First-principles data

| Formula | Space group | Case | observed | Functional | Remark | Result |
|---|---|---|---|---|---|---|
| Ra2SiS4 | Pnma | K on Ra's site | - | the study of a defect (r2SCAN, against HSE06's band edges, with one trapped carrier's self-interaction removed) | - | defect formation enthalpy at mid-gap EF under the growth conditions most favourable to the defect -0.70 eV |
| SiN2 | Pa-3 | P on Si's site | - | the study of a defect (r2SCAN, against HSE06's band edges) | - | defect formation enthalpy at mid-gap EF under the growth conditions most favourable to the defect 1.71 eV |
| orthorhombic YAlN2 (yttrium aluminum nitride) | Pmc2_1, No. 26 | - | - | r²SCAN | - | cell volume per atom 13.8 A^3/atom |
| Mn3Pd7 | C2/m | - | - | r²SCAN | - | elongation of the crystal's equilibrium form 1; Wulff shape flatness 1; Wulff area ratio A_{hkl}/A_total for the dominant form 35 %; weighted surface energy of the Wulff shape 1.587 J/m^2; nanoparticle formation energy (size 5 nm) -0.221 eV per atom; Wulff shape sphericity Ψ 0.93 |
| Ba2RhCu | P63/mmc | (0001) surface | - | r²SCAN | on (0001), next to Ba, Cu and Rh | activation barrier Ea for N2(ads) dissociation calculated with the r2SCAN functional 1.99 eV; Ea(N2(g) dissociative adsorption, r2SCAN) 1.80 eV; E_ads(dissociated N2, adjacent fragments, r2SCAN) 1.60 eV; r2SCAN TS energy for N2 dissociation relative to the gas-phase molecule and clean surface 1.797 eV |
| tetragonal Th-Ni-Zn compound ThNi2Zn9 | I4_1/amd, No. 141 | - | - | r²SCAN | - | cell volume per atom 14.7 A^3/atom |
| zircon-type YAsO4 | - | - | density 4.866 g/cm³ (chernovite, single crystal, calculated from X-ray cell) | r²SCAN | - | D_calc 4.81 g cm⁻³; decomposition energy ΔEd (compound minus competing phases) -188 meV per atom; atomisation energy per atom 5.65 eV per atom |
| Pt5Al3 | Pbam | - | - | r²SCAN | - | net magnetic moment μ 0.00 Bohr magnetons per atom |
| tetragonal Mg-In compound Mg3In5 | I4/mmm, No. 139 | - | - | r²SCAN | - | D_calc 5.71 g cm⁻³; decomposition energy ΔEd (compound minus competing phases) 17 meV per atom; atomisation energy per atom 2.24 eV per atom; D(EF) 0.36 per eV per atom |
| InSbO2 | P63/mmc | - | - | r²SCAN | - | formation energy from the elements -1.32 eV per atom |
| tetragonal Zr-Tl-Al compound Zr6TlAl | P4/mmm, No. 123 | - | - | r²SCAN | - | D_calc 7.46 g cm⁻³; decomposition energy ΔEd (compound minus competing phases) 6 meV per atom; atomisation energy per atom 5.21 eV per atom; D(EF) 0.71 per eV per atom |
| NiCu3 | Pm-3m | interstitial Co | - | r²SCAN | with the framework broken | Eb of one added Co atom -4.04 eV |
| orthorhombic Sr-Rh-Zn compound Sr2Rh2Zn (001) | Immm, No. 71 | - | - | r²SCAN | - | surface formation energy 0.75 J/m^2 |
| Pt3Zr(SO4)4 | P1 | - | - | r²SCAN | - | D_calc 5.77 g cm⁻³; decomposition energy ΔEd (compound minus competing phases) 208 meV per atom; atomisation energy per atom 4.52 eV per atom |
| cubic W-Cd compound W31Cd | Fm-3m, No. 225 | - | - | r²SCAN | - | D_calc 18.86 g cm⁻³; decomposition energy ΔEd (compound minus competing phases) 76 meV per atom; atomisation energy per atom 7.68 eV per atom; D(EF) 0.42 per eV per atom |
| NaSbTe2 | R-3m | (10-14) surface | - | r2SCAN+rVV10 | - | IP 4.70 eV |
| V5Si3 | I4/mcm | - | volume 13.21 Å³/atom (diffraction) | r²SCAN | - | cell volume per atom 12.8 A^3/atom |
| trigonal K-Ba-Ir compound KBaIr | P-3m1, No. 164 | - | - | r²SCAN | - | calculated band gap 0.00 eV |
| Bi3AsSe3 | P21/m | - | - | HSE | - | calculated band gap 0.85 eV |
| orthorhombic Sc12Cu12Sr11BaSe36 | Imm2, No. 44 | - | - | HSE | - | bandgap calculated with spin–orbit coupling (SOC) 1.45 eV |
| orthorhombic Pd3Pt2Sb (palladium platinum antimonide) | Cmmm, No. 65 | - | - | r²SCAN | - | shear modulus μ 43 GPa; elastic modulus 119 GPa |
| cubic ThB12 (thorium boride) | Fm-3m, No. 225 | - | - | GGA-PBEsol | - | formation energy from the elements -0.27 eV per atom |
| rhombohedral La-Ir-Cd compound La3IrCd3 | R-3, No. 148 | - | - | r²SCAN | - | net magnetic moment μ 0.00 Bohr magnetons per atom |
| Sc3Pt2 | P-3m1 | - | - | r²SCAN | - | cell volume per atom 20.3 A^3/atom |
| tetragonal ordered Hg0.5Zn0.5GeAs2 | I-4, No. 82 | - | - | r2SCAN+rVV10 | - | cell volume per atom 23.6 A^3/atom |
| orthorhombic Pr-Pd-Sn compound PrPdSn (210) | Pnma, No. 62 | - | - | r²SCAN | - | work function Φ 3.41 eV |
| trigonal MgBe2N2 (magnesium beryllium nitride) | P-3m1, No. 164 | - | - | DD-RSH-CAM | - | calculated excess of the smallest direct bandgap over the fundamental bandgap at the DD-RSH-CAM level 1.05 eV |
| hexagonal Sc3Bi2Te (scandium bismuth telluride) | P-62m, No. 189 | - | - | r2SCAN+rVV10 | - | D_calc 7.06 g cm⁻³; decomposition energy ΔEd (compound minus competing phases) -6 meV per atom; atomisation energy per atom 4.42 eV per atom; D(EF) 0.43 per eV per atom |
| chalcopyrite AgGaS2 | I-42d | - | band gap 2.56 eV, band gap 2.73 eV | HSE | - | calculated direct band gap 2.25 eV; bandgap calculated with spin–orbit coupling (SOC) 2.24 eV |
| Nb7RhGa24 | P4/mmm | - | - | r²SCAN | - | cell volume per atom 15.6 A^3/atom |
| cubic Zr3Ta3N (zirconium tantalum nitride) | Fd-3m, No. 227 | interstitial carbon atom | - | r²SCAN | - | Eb of one added C atom 0.76 eV; volume change on inserting one C atom 5.5 Å^3; difference in total cell magnetic moment (with minus without one interstitial C atom) 0.00 μB |
| Hf3CP | Cmcm | (130) surface | - | r²SCAN | - | surface formation energy 1.86 J/m^2 |